SnSi8C in No. 8 / PET-MAD-S 1.6 (machine-learned potential) / E_f 0.2 eV/atom
ordered AgCl0.5Br0.5 (110) surface in No. 122, 6.4-Å-thick slab / TASK / valence band maximum below the vacuum level 6.6 eV
CaIn2 in P63/mmc, (11-20) surface, 9.7 Å film / DFT (PBEsol) / electronic density of states near the Fermi level (within about 0.2 eV) 0.598 states/eV per atom
TiNbSi4 in No. 22 / DFT (PBEsol) / E_f -0.7 eV/atom
4Hb-TaSe2 in No. 194 / BEEF-vdW / electronic density of states near the Fermi level (within about 0.4 eV) 0.575 states/eV per atom
ordered CdS0.5Se0.5 (010) surface in No. 59, 11.0-Å-thick slab / MS-PBEl / valence band maximum below the vacuum level 5.0 eV
Pt6PbAl in No. 123 / r2SCAN meta-GGA / electronic density of states near the Fermi level (within about 0.4 eV) 0.470 states/eV per atom
BaThP2O8 in No. 15 / HSE06 hybrid DFT / cell parameter a 12.76 Å / b-axis lattice constant 5.448 Å / lattice parameter c 9.627 Å
TaCu2 in P6/mmm, (11-20) surface, 4.2 Å film / r2SCAN meta-GGA / E_surf 2.2 J/m²
HfAg, thin (001)-oriented layer, ~13 Å thick, outermost Hf replaced by Ta / HSE06 hybrid DFT / electronic density of states near the Fermi level (within about 0.2 eV) 0.502 states/eV per atom
MoSSe in No. 59, isolated sheet, 1-layer / DFT-LDA / calculated band gap 1.6 eV; vs lab value: MoSSe (P3m1): optical gap = 1.78 eV (film, 1 layer, 0 K, photoluminescence of the neutral exciton)
CsPH in No. 1, V_H^{0} center (3-fold site), periodic cell with 36 atoms / r2SCAN meta-GGA / cell spin magnetic moment 1 μB / maximum local spin moment 0.233 μB